Calculations on a neutral C vacancy (site 4 of 6) in TiSi4TaC6 (P3m1) (48-atom cell) with optB88-vdW yield a density of electronic states g(E) within roughly 0.4 eV on either side of the Fermi level of 0.225 states/eV per atom.
Calculations on a (100) slab of zirconium nickel silicide ZrNi2Si2 (P4/nmm) (d_slab = 3.8 Å) with PBEsol yield a density of electronic states g(E) within roughly 0.2 eV on either side of the Fermi level of 0.630 states/eV per atom.
With mBJ, we obtain for a substitutional silicon impurity at the phosphorus site (SiP) (site 1 of 2) in ordered AlP0.5As0.25Sb0.25 (I-4) (site fraction 1/8) (remark: doubtful) a net spin magnetic moment per cell of 0.333 Bohr magnetons and a largest atomic spin magnetic moment of 0.059 Bohr magnetons.
With HSE06, we obtain for VPd3 (Pm-3m) (remark: doubtful) a formation enthalpy of -0.44 eV/atom.
Calculations on the (100) surface of Sc4SbTe3 (I4/mmm) (11.6 Å film) with r²SCAN+SOC (remark: doubtful: it includes the strain energy of another functional's geometry) yield a surface energy per unit area of 0.36 J/m2.
With r2SCAN, we obtain for Zr3Cu4Al2 intermetallic (C2/m) an atomic volume of 16.4 Å³/atom.
Calculations on a (110) slab of La2Rh2Ga intermetallic (Cmce) (d_slab = 10.1 Å) with HSE06 yield a workfunction of 3.06 eV.
Calculations on the (100) surface of Rb2NaLaF6 (I4/m) (6.3 Å film) with HSE06 yield a computed bandgap of 7.26 eV.
Calculations on a neutral vacant gallium site (VGa) in ordered In0.5Ga0.5As0.5Sb0.5 (Pmn21) (32 atoms per supercell, pure elements as reference) with PET-OMAD-S (machine-learned potential) yield a defect formation enthalpy ΔHf of 2.20 eV.
With r²SCAN+rVV10, we obtain for a substitutional nickel impurity at the gold site (NiAu) in Au3Cu intermetallic (Pm-3m) (site fraction 1/24) a substitution energy E_sub of 0.24 eV.
With r2SCAN, we obtain for the (110) surface of LaSc5Zn4 (P4/mmm) (9.4 Å film) an average nearest-neighbor distance of 2.867 Å, a distance between the top and bottom atomic planes of the slab of 7.190 Å and a minimum distance between any two atoms of 2.804 Å.
Calculations on a neutral germanium antisite on the iridium site (GeIr) in titanium manganese iridium germanide TiMnIrGe (F-43m) (cell size N_atoms = 32) with PBEsol0 yield a computed maximum bandgap in the neighbourhood of the Fermi energy of 1.195 eV, a computed occupied-unoccupied gap of 1.195 eV, a net spin magnetic moment per cell of 1 Bohr magnetons and a largest atomic spin magnetic moment of 0.262 Bohr magnetons.
With HSE06, we obtain for a neutral native selenium interstitial (Se(i)) in ordered Hg0.4Zn0.6Se (Cm) (cell size N_atoms = 30) a largest displacement of a host atom of 1.237 Å.
With r2SCAN, we obtain for a (100) slab of VNi8 intermetallic (I4/mmm) (d_slab = 11.1 Å) (remark: doubtful) a surface energy per unit area of 2.59 J/m2.
With HSE12s, we obtain for the (110) surface of Ti2Ru3Ga (P4/mmm) (8.6 Å film) a workfunction of 4.52 eV.
Calculations on ZrPd2Zn2 intermetallic (P4/mbm) with PBEsol yield a bulk modulus B0 of 153 GPa.
Calculations on the (0001) surface of Sc3S2 (R-3c) (11.7 Å film) with HSE06 yield a workfunction of 4.07 eV.
Calculations on a neutral ruthenium antisite on the platinum site (RuPt) (site 1 of 2) in Mo3RuIrPt intermetallic (Amm2) (cell size N_atoms = 36) with PBEsol yield a density of electronic states g(E) within roughly 0.4 eV on either side of the Fermi level of 0.799 states/eV per atom.
With optPBE-vdW, we obtain for a (11-20) slab of LaAuCu2 intermetallic (R3m) (d_slab = 6.4 Å) a workfunction of 3.65 eV.
With r2SCAN, we obtain for a neutral aluminum antisite on the zirconium site (AlZr) in Zr2Al2Si2C5 (R-3m) (cell size N_atoms = 33) a density of electronic states g(E) within roughly 0.4 eV on either side of the Fermi level of 0.100 states/eV per atom.
Calculations on Nb5Si3 (pentaniobium trisilicide) (P63/mcm) with optB86b-vdW yield a density of electronic states g(E) within roughly 0.4 eV on either side of the Fermi level of 0.718 states/eV per atom.
With PBEsol, we obtain for the (110) surface of HfNH (F-43m) (5.2 Å film) an ionization potential (IP) of 4.62 eV.
With HSE06, we obtain for ordered In0.8Al0.2As0.6Sb0.4 (Cm) (remark: doubtful: the gap is so narrow that the bands may be inverted) a reciprocal of the direction-averaged inverse hole effective mass of 0.277 m0.
Calculations on a substitutional boron impurity at the carbon site (BC) in HgCoC4N4S4 (I-4) (dopant: B, 25%) with r2SCAN yield a net spin magnetic moment per cell of 4 Bohr magnetons and a largest atomic spin magnetic moment of 2.659 Bohr magnetons.
With PBEsol, we obtain for the (110) surface of NdN (Fm-3m) (8.8 Å film) a surface energy per unit area of 1.42 J/m2.
With r²SCAN+SOC, we obtain for the (100) surface of Ta2Si (Pnma) (16.8 Å film) a surface energy per unit area of 3.43 J/m2.
With SCAN+rVV10, we obtain for a substitutional lead impurity at the aluminum site (PbAl) (14-fold site) in LuMn4Al8 intermetallic (C2/m) (site fraction 1/16) a density of electronic states g(E) within roughly 0.4 eV on either side of the Fermi level of 0.563 states/eV per atom.
Calculations on Cd2Zn4S2TeSe3 (C2) with HSE06 yield a formation enthalpy of -0.62 eV/atom.
In the lab, PtB (P63/mmc) shows a volume of 9.91 Å³/atom (diffraction). Calculations on PtB (platinum monoboride) (Fmmm) with r2SCAN yield an atomic volume of 13.7 Å³/atom.
With r²SCAN+rVV10+SOC, we obtain for the (11-20) surface of KLi2LuSb2 (P-3m1) (9.2 Å film) (remark: doubtful: it includes the strain energy of another functional's geometry) a surface energy per unit area of 0.58 J/m2.
With vdW-DF2, we obtain for Ag3Pt2Cu3 (C2/m) (remark: doubtful: it includes the strain energy of another functional's geometry) a mixing energy relative to Pt5Cu3 and Ag5Cu3 in the R-3m structure of 7.065 meV atom⁻¹.
Calculations on a (110) slab of calcium bismuth arsenide Ca2BiAs (P4/mmm) (d_slab = 5.0 Å) with r2SCAN yield a surface energy per unit area of 0.46 J/m2.